Crystal; Space group; Case; Theory; Average volume per atom [A^3/atom]; lab value
Sr2NbTiO6; P4/mmm, tetragonal; -; DFT-PBEsol; 12.4; -
SnS2O6; Pa-3, cubic; -; SevenNet-l3i5 (machine-learned potential); 15.4; -
MnNb2O6; P4_2/mnm, tetragonal; -0.8% uniaxial strain along [110]; CHGNet 0.3.0 (machine-learned potential); 12.3; unstrained MnNb2O6 (Pbcn): volume = 11.73 Å³/atom (diffraction)
In5GaAs6; Cm, monoclinic; -; DFT-PBEsol; 27.8; -
La2Al2I; P6_3/mmc, hexagonal; -; DFT-PBE; 29.7; volume = 29.14 Å³/atom (diffraction)
Cs2MoNaF6; Fm-3m, cubic; +1.2% biaxial strain in the (111) plane; DFT-PBE; 18.5; -
CuAu-I ordered InGaAs2; P-4m2; +0.75% biaxial strain in the (001) plane; DFT (r2SCAN); 25.7; -
Ta3Mn3Sb2; Pmm2, orthorhombic; -; PET-OMat-S (machine-learned potential); 16.8; -
NaSb2; C2/m, monoclinic; -; DFT (r2SCAN); 33.3; -
WS2; P6_3/mmc, hexagonal; -1% biaxial strain in the (0001) plane; DFT (LDA); 16.8; unstrained WS2 (P63/mmc): volume = 17.68 Å³/atom (diffraction)
RbLuSbI; R3m; at 4 GPa; DFT-PBEsol; 32.5; -
Fe7PtPd6; P4/mmm, tetragonal; -0.75% biaxial strain in the (001) plane; DFT-PBEsol; 13.1; -
BaSi2; P4_332, cubic; -; PET-OMat-S (machine-learned potential); 25.9; BaSi2 (P-3m1): volume = 25.20 Å³/atom (diffraction)
ordered Sn0.375Si0.625; Pmm2, orthorhombic; -; DFT-PBEsol; 24.9; -
ordered In0.5Al1.5O3; C2/m, monoclinic; -; vdW-DF2; 11.7; -
Os4CdB4Pb; Cmmm, orthorhombic; -; PET-OMat-S (machine-learned potential); 13.0; -